crystal	symmetry	system	theory	remark	result	experiment
CsCl-type LaMg	-	-	PET-MAD-S 1.6 (machine-learned potential)	-	G_Hill 16.34 GPa; E_Hill 42.13 GPa; stiffness matrix element C11 41.01 GPa; stiffness matrix element C12 29.49 GPa; stiffness matrix element C44 31.74 GPa; Poisson's ratio from the Hill-averaged bulk and shear moduli 0.289	-
ordered CsCl0.5Br0.5	P4/mmm	-	GGA-PBE	-	G_Hill 6.89 GPa; E_Hill 17.63 GPa; stiffness matrix element C11 29.53 GPa; stiffness matrix element C12 5.16 GPa; stiffness matrix element C13 5.31 GPa	-
bcc niobium	-	-	GFN1-xTB (tight binding)	-	G_Hill 35.59 GPa; E_Hill 95.47 GPa; stiffness matrix element C11 141.5 GPa; stiffness matrix element C12 79.49 GPa; stiffness matrix element C44 39.03 GPa	shear modulus = 37.7 GPa, Young's modulus = 110 GPa (bcc, 294 K), C11 = 246 GPa (single crystal, 298 K, adiabatic), C12 = 134 GPa (single crystal, 300 K), C44 = 28.22 GPa (single crystal, 298 K)
wurtzite indium phosphide	P63mc	-	PW91	-	G_Hill 31.02 GPa; E_Hill 79.47 GPa; stiffness matrix element C11 105.0 GPa; stiffness matrix element C12 42.87 GPa; stiffness matrix element C13 32.23 GPa	InP (F-43m): Young's modulus = 95 GPa (polycrystal); InP (zincblende, F-43m): shear modulus = 36.5 GPa (isotropic polycrystal average)
K2AgAlCl6	Fm-3m	-	r²SCAN	-	G_Hill 12.29 GPa; E_Hill 32.88 GPa; stiffness matrix element C11 56.19 GPa; stiffness matrix element C12 22.64 GPa; stiffness matrix element C44 9.96 GPa	-
TiCoBi	F-43m	-	MACE-MPA-0 (machine-learned potential)	-	G_Hill 59.11 GPa; E_Hill 156.7 GPa; stiffness matrix element C11 245.2 GPa; stiffness matrix element C12 102.2 GPa; stiffness matrix element C44 52.04 GPa; Poisson's ratio from the Hill-averaged bulk and shear moduli 0.326	-
RbLaPb2O6	P4/mmm	-	MACE-MPA-0 (machine-learned potential)	-	G_Hill 55.05 GPa; E_Hill 141.2 GPa; stiffness matrix element C11 197.8 GPa; stiffness matrix element C12 59.08 GPa; stiffness matrix element C13 62.97 GPa; stiffness matrix element C33 208.2 GPa	-
rock-salt strontium selenide	Fm-3m	-	GGA-PBE	-	G_Hill 27.13 GPa; E_Hill 66.75 GPa; stiffness matrix element C11 93.33 GPa; stiffness matrix element C12 15.20 GPa; stiffness matrix element C44 21.17 GPa	-
BaK2S2	P-3m1	-	LDA	-	G_Hill 16.09 GPa; E_Hill 41.83 GPa; stiffness matrix element C11 58.55 GPa; stiffness matrix element C12 25.70 GPa; stiffness matrix element C13 26.34 GPa	-
CaCdBr4	C2/m	on the lattice of CaCdCl4	PBE+D3(BJ)	-	G_Hill 15.44 GPa; E_Hill 41.81 GPa	-
TlPbI3	Pm-3m	-	PET-OMat-S (machine-learned potential)	-	G_Hill 5.06 GPa; E_Hill 13.69 GPa; stiffness matrix element C11 37.90 GPa; stiffness matrix element C12 4.06 GPa; stiffness matrix element C44 1.55 GPa; Poisson's ratio from the Hill-averaged bulk and shear moduli 0.351	-
CdGeNSb	P3m1	-	PET-OMat-S (machine-learned potential)	-	G_Hill 21.36 GPa; E_Hill 56.61 GPa; stiffness matrix element C11 99.89 GPa; stiffness matrix element C12 37.18 GPa; stiffness matrix element C13 26.36 GPa; stiffness matrix element C33 107.0 GPa	-
MnFeCoAl	F-43m	-	MACE-MPA-0 (machine-learned potential)	-	G_Hill 100.5 GPa; E_Hill 254.0 GPa; stiffness matrix element C11 252.3 GPa; stiffness matrix element C12 142.3 GPa; stiffness matrix element C44 150.4 GPa; Poisson's ratio from the Hill-averaged bulk and shear moduli 0.263	-
YGaN2	P3m1	-	GGA-PBE	-	G_Hill 37.60 GPa; E_Hill 102.0 GPa; stiffness matrix element C11 174.2 GPa; stiffness matrix element C12 82.81 GPa; stiffness matrix element C13 94.85 GPa	-
MnFePtNi9	Amm2	-	PET-OMat-S (machine-learned potential)	-	G_Hill 87.31 GPa; E_Hill 226.8 GPa; Poisson's ratio from the Hill-averaged bulk and shear moduli 0.299; polycrystalline longitudinal sound velocity 5.505 km s⁻¹; shear sound speed (polycrystalline) 2.948 km s⁻¹; Debye temperature derived from elastic moduli 434.4 K	-
Ga5InP6	P3m1	-	PET-MAD-S 1.6 (machine-learned potential)	-	G_Hill 45.31 GPa; E_Hill 113.2 GPa; stiffness matrix element C11 142.7 GPa; stiffness matrix element C12 45.18 GPa; stiffness matrix element C13 35.67 GPa; stiffness matrix element C33 160.0 GPa	-
zinc-blende InSb	F-43m	-	PET-OMat-S (machine-learned potential)	-	G_Hill 16.38 GPa; E_Hill 42.90 GPa; stiffness matrix element C11 50.09 GPa; stiffness matrix element C12 31.17 GPa; stiffness matrix element C44 23.66 GPa; Poisson's ratio from the Hill-averaged bulk and shear moduli 0.309	shear modulus = 22.1 GPa (isotropic average of measured elastic constants), Young's modulus = 61.9 GPa (zincblende, isotropic polycrystal average), C11 = 64.72 GPa (single crystal, 300 K), C12 = 36.5 GPa (single crystal, 298 K, adiabatic), C44 = 30.18 GPa (zincblende, single crystal, 298 K), Poisson's ratio = 0.27 (sphalerite)
HgGa2Te4 (mercury gallium telluride)	I-4	-	PET-OMat-S (machine-learned potential)	-	G_Hill 15.33 GPa; E_Hill 38.32 GPa; stiffness matrix element C11 38.43 GPa; stiffness matrix element C12 16.57 GPa; stiffness matrix element C13 20.39 GPa; stiffness matrix element C33 38.97 GPa	-
rock-salt hafnium nitride	Fm-3m	-	MACE-MPA-0 (machine-learned potential)	-	G_Hill 128.6 GPa; E_Hill 335.1 GPa; stiffness matrix element C11 505.8 GPa; stiffness matrix element C12 172.2 GPa; stiffness matrix element C44 108.0 GPa; Poisson's ratio from the Hill-averaged bulk and shear moduli 0.303	shear modulus = 202 GPa (cubic), Young's modulus = 498 GPa (rock salt, orientation average from single-crystal elastic constants), C11 = 679 GPa (rock salt), C12 = 119 GPa (295 K, neutron scattering), C44 = 150 GPa (rock salt), Poisson's ratio = 0.25 (cubic)
ordered LiInS0.5Se1.5	C2	-	MACE-MPA-0 (machine-learned potential)	-	G_Hill 15.48 GPa; E_Hill 39.75 GPa	-
Ga3PAs2	Imm2	-	PET-OMat-S (machine-learned potential)	-	G_Hill 41.07 GPa; E_Hill 101.4 GPa; Poisson's ratio from the Hill-averaged bulk and shear moduli 0.235; Vickers hardness HV from an empirical formula 6.201 GPa; polycrystalline longitudinal sound velocity 5.003 km s⁻¹; shear sound speed (polycrystalline) 2.944 km s⁻¹	-
Li4WO4	I4/mmm	-	MACE-MPA-0 (machine-learned potential)	-	G_Hill 44.97 GPa; E_Hill 116.1 GPa; stiffness matrix element C11 174.0 GPa; stiffness matrix element C12 68.35 GPa; stiffness matrix element C13 58.50 GPa; stiffness matrix element C33 126.6 GPa	-
Li2TiWO6	R3	-	PET-OMAD-S (machine-learned potential)	-	G_Hill 68.72 GPa; E_Hill 172.4 GPa; stiffness matrix element C11 213.4 GPa; stiffness matrix element C12 56.76 GPa; stiffness matrix element C13 69.15 GPa; stiffness matrix element C33 240.1 GPa	-
TaNb2Sb3	Cm	-	GGA-PBE	doubtful	G_Hill 62.65 GPa; E_Hill 161.9 GPa; Poisson's ratio from the Hill-averaged bulk and shear moduli 0.292; polycrystalline longitudinal sound velocity 4.750 km s⁻¹; shear sound speed (polycrystalline) 2.575 km s⁻¹; Debye temperature derived from elastic moduli 307.9 K	-